First-principles data

OFR2 predicts that LiHf<sub>2</sub>Cl<sub>6</sub> (P-31m) has a V/N of 20.7 Å³ per atom. DFT-r2SCAN predicts that Na<sub>2</sub>YBiTe<sub>4</sub> (P2/m) has a V/N of 32.4 Å³ per atom. DFT-HSE06 predicts that SrPdAl<sub>3</sub> (I4mm) has a V/N of 20.9 Å³ per atom. DFT-r2SCAN gives W5Ge3 (I4/mcm) (-3% biaxial strain in the (001) plane) a V/N of 14.8 Å³ per atom. r2SCAN+D3(BJ) predicts that Zr<sub>3</sub>S<sub>2</sub>Se<sub>2</sub>Te<sub>2</sub> (P3m1) has a V/N of 26.8 Å³ per atom. PET-OMat-S (machine-learned potential) predicts that CdMnSe<sub>2</sub> (Cm) (-0.8% biaxial strain parallel to (001)) has a V/N of 27.5 Å³ per atom. Tersoff (force field) predicts that GeSi5 (P2/c) (+3% biaxial strain in the (001) plane) has a V/N of 21.0 Å³ per atom. DFT-r2SCAN predicts that Bi2WO6 (Aea2) has a V/N of 14.0 Å³ per atom. Experimentally, Bi2WO6 (Pca21) has a volume of 13.53 Å³/atom (296 K, diffraction). PET-OMat-S (machine-learned potential) gives Pd<sub>6</sub>SbTe<sub>2</sub> (I4mm) a V/N of 19.6 Å³ per atom. AM05 predicts that TiPd<sub>2</sub> (I4/mmm) (P = 20 GPa) has a V/N of 13.6 Å³ per atom. DFT-PBEsol gives Ga<sub>4</sub>C<sub>3</sub> (R-3m) a V/N of 12.3 Å³ per atom. mBEEF gives La<sub>3</sub>Si<sub>2</sub>C<sub>2</sub> (I4/mmm) a V/N of 21.3 Å³ per atom. DFT-r2SCAN gives Ag<sub>4</sub>Co (Ibam) (ε_[100] = +0.75%, uniaxial) a V/N of 16.6 Å³ per atom. DFT-r2SCAN predicts that Sc<sub>3</sub>CdIr<sub>4</sub>Rh<sub>4</sub>Al<sub>4</sub> (P-43m) has a V/N of 14.9 Å³ per atom. DFT-r2SCAN predicts that PdTaF<sub>6</sub> (Fm-3m) (P = 4 GPa) has a V/N of 18.2 Å³ per atom. DFT-PBEsol predicts that Ge<sub>4</sub>SiC<sub>3</sub> (R3m) has a V/N of 14.8 Å³ per atom. rVV10 gives PdSnBi (R-3m) a V/N of 25.9 Å³ per atom. DFT-PBEsol predicts that LaSF (P4/nmm) has a V/N of 18.5 Å³ per atom. Experimentally, it has a volume of 19.09 Å³/atom (diffraction). rigid-ion Morse (force field) gives NiAs-type BaO (P63/mmc) (at 12 GPa) a V/N of 17.9 Å³ per atom. DFT-PBEsol predicts that Sn2Cd2S3Te (P4mm) has a V/N of 24.2 Å³ per atom. DFT-HSE06 predicts that SrAl<sub>2</sub>S<sub>4</sub> (I422) has a V/N of 23.6 Å³ per atom. DFT-PBEsol gives Ti6NiAl (Pm-3) (-1% biaxial strain in the (001) plane) a V/N of 15.1 Å³ per atom. DFT-r2SCAN gives RuIr (P-3m1) (-2% biaxial strain parallel to (0001)) a V/N of 13.6 Å³ per atom. DFT-PBEsol gives ordered Fe<sub>3</sub>Sn<sub>0.5</sub>Si<sub>0.5</sub> (R-3m) a V/N of 11.7 Å³ per atom. MACE-MPA-0 (machine-learned potential) predicts that C (C2/m) has a V/N of 6.1 Å³ per atom. Experimentally, C (Fd-3m) has a volume of 5.67 Å³/atom (303 K, diffraction). DFT-HSE06 gives UCd<sub>2</sub>P<sub>2</sub>O<sub>10</sub> (C2/m) a V/N of 14.5 Å³ per atom. EAM (force field) predicts that Ta<sub>5</sub>Pd<sub>2</sub> (I4/mmm) has a V/N of 17.5 Å³ per atom. DFT-HSE06 predicts that Co<sub>6</sub>PdGe<sub>4</sub> (P3m1) (remark: doubtful) has a V/N of 13.3 Å³ per atom. DFT-r2SCAN predicts that CoPtIr<sub>2</sub>Ge<sub>2</sub>Si<sub>6</sub> (Pm) (-2% biaxial strain parallel to (001)) has a V/N of 15.1 Å³ per atom. DFT-r2SCAN predicts that Al<sub>2</sub>TeO<sub>6</sub> (P-31m) has a V/N of 9.2 Å³ per atom. PET-OMat-S+D3(BJ) (machine-learned potential) predicts that C<sub>6</sub>H<sub>14</sub>N<sub>4</sub>O<sub>4</sub>S<sub>2</sub> (P-1) has a V/N of 10.0 Å³ per atom. When it is measured, the volume is 10.37 Å³/atom (100 K, diffraction). MACE-MPA-0 (machine-learned potential) gives CoNi<sub>8</sub>CuSn<sub>2</sub> (P3m1) a V/N of 12.5 Å³ per atom.